Ga2Au2HfLa (space group No. 187) was studied in GGA-PBEsol, where its ρλ figure of merit for basal-plane transport equals 18.73 10⁻¹⁶ Ω m², its product of resistivity and electron mean free path along the c direction equals 11.88 10⁻¹⁶ Ω m², its Voigt-Reuss-Hill Poisson ratio ν_VRH equals 0.292, its speed of sound (longitudinal, polycrystalline) equals 3.903 km/s, its polycrystalline transverse sound velocity equals 2.114 km/s and its Debye temperature derived from elastic moduli equals 257.4 K.
Tl2CaO2 (space group No. 166) was studied in LDA (remark: without LO-TO splitting), where its ω_max(Γ) equals 457 cm^-1.
Al2Ti5Mg (space group No. 65) was studied in r²SCAN, where its electronic DOS in a window of about ±0.4 eV centered on the Fermi energy equals 0.998 states/eV per atom, its maximum phonon frequency at Γ (simulation cell) equals 329.8 cm^-1 and its excess enthalpy over a mechanical mixture of I4/mmm Ti3Al and I4/mmm Mg3Al equals 45.31 meV atom⁻¹.
BiTl3Se3 (space group No. 160) was studied in LDA, where its hole effective mass (harmonic mean over directions) equals 0.228 m0.
Within HSE, AgCNS (space group No. 160) (+1% [1-100] uniaxial strain) is found to have a calculated bandgap of 3.39 eV. As measured, AgCNS (C2/c) has a band gap of 3.4 eV (powder, nanostructure, diffuse reflectance).
Cu2Mo (space group No. 15) was studied in AM05 (remark: doubtful: it includes the strain energy of another functional's geometry), where its E_f equals 0.30 eV/atom.
FeNi2Te4 (space group C2/m) (at 7.5 GPa) was studied in r²SCAN (remark: doubtful: the average over energy may be far from the value at the Fermi level itself, and can even change the other way), where its electronic DOS in a window of about ±0.2 eV centered on the Fermi energy equals 0.697 states/eV per atom.
rock-salt caesium fluoride (+2.25% isotropic strain within the (001) plane) was studied in HSE06@PBE, where its calculated Eg (direct) equals 7.587 eV.
Within HSE, CdZn4Se2Te3 (space group R3m) is found to have an E_f of -0.67 eV/atom.
NaZr2BiTe2 (space group R-3m) (at 4.5 GPa) was studied in HSE, where its electronic DOS in a window of about ±0.2 eV centered on the Fermi energy equals 0.294 states/eV per atom.
MoCaSrBaO6 (space group No. 216) was studied in PET-MAD-S 1.6 (machine-learned potential), where its lowest zone-center optical phonon frequency (negative if imaginary) equals -161.4 cm^-1.
Within r²SCAN, Sc2InGaN4 (space group C2/m) is found to have an E_f of -1.09 eV/atom.
Ga3SbN3As (space group P3m1) was studied in LDA, where its V/N equals 14.4 Å3/atom.
Within r²SCAN, Al2Pt5La (space group No. 139) (remark: without LO-TO splitting) is found to have an ω_max(Γ) of 341 cm^-1.
IrMgNaH6 (space group No. 216) was studied in r²SCAN (remark: without LO-TO splitting), where its ω_max(Γ) equals 2161 cm^-1.
Al2Ga2As3Sb (space group No. 5) (-3% isotropic strain within the (001) plane) was studied in HISS, where its lowest zone-center optical phonon frequency (negative if imaginary) equals 82.87 cm^-1.
Within GGA-PBEsol, Hf4GaGe (space group I422) is found to have a V/N of 19.0 Å3/atom.
Be2Cd2ZnHgS6 (space group Cm) (+2.25% shear strain between [100] and [010]) was studied in GGA-PBEsol (remark: without LO-TO splitting), where its ω_max(Γ) equals 598 cm^-1.
RhTiZr2 (space group No. 123) was studied in GGA-PBEsol, where its calculated bandgap equals 0.00 eV.
Pt2ZrSe6 (space group No. 164) (8 GPa) was studied in rVV10, where its lowest zone-center optical phonon frequency (negative if imaginary) equals 44.13 cm^-1.
IrAgCu2 (space group P4/mmm) (at 2.5 GPa) was studied in LDA, where its electronic DOS in a window of about ±0.2 eV centered on the Fermi energy equals 0.871 states/eV per atom and its mean Fermi speed equals 3.596 10⁵ m/s.
AlGaK2O4 (space group No. 82) was studied in LDA, where its V/N equals 14.1 Å3/atom.
Zn3CdMgTe5 (space group No. 160) was studied in HSE (remark: without LO-TO splitting), where its ω_max(Γ) equals 280 cm^-1.
Pt2SO (space group Fmmm) was studied in rSCAN (remark: doubtful: it includes the strain energy of another functional's geometry), where its E_f equals -0.43 eV/atom.
Ba2RbO6At (space group No. 148) was studied in HSE, where its V/N equals 18.5 Å3/atom.
NiAgYB2C (space group No. 119) was studied in HSE12s, where its electronic DOS in a window of about ±0.2 eV centered on the Fermi energy equals 0.351 states/eV per atom.
SnInAuZr (space group No. 47) was studied in HSE, where its electronic DOS in a window of about ±0.2 eV centered on the Fermi energy equals 0.365 states/eV per atom and its mean Fermi speed equals 6.805 10⁵ m/s.
Zn3Mg2SSe4 (space group No. 160) ((10-10)-plane biaxial strain: +1.6%, cell clamped out of plane) was studied in TASK, where its calculated Eg (direct) equals 3.030 eV.
Nb2SrBa3O9 (space group No. 164) (+3% strain along [11-20], no Poisson relaxation) was studied in GGA-PBEsol, where its lowest zone-center optical phonon frequency (negative if imaginary) equals -109.1 cm^-1, its relative permittivity εr (electronic contribution, averaged over directions) equals 4.524 and its long-wavelength index of refraction (isotropic average) equals 2.127.
Within MACE-MPA-0 (machine-learned potential), B5P3AsSb (space group No. 160) is found to have a V/N of 13.4 Å3/atom.
Within GGA-PBEsol, FrScTe2 (space group P63/mmc) is found to have a lowest zone-center optical phonon frequency (negative if imaginary) of 31.43 cm^-1.
ordered Zr0.5Ti0.5Ge (space group No. 10) was studied in PET-OMat-S (machine-learned potential), where its E_f equals -0.54 eV/atom.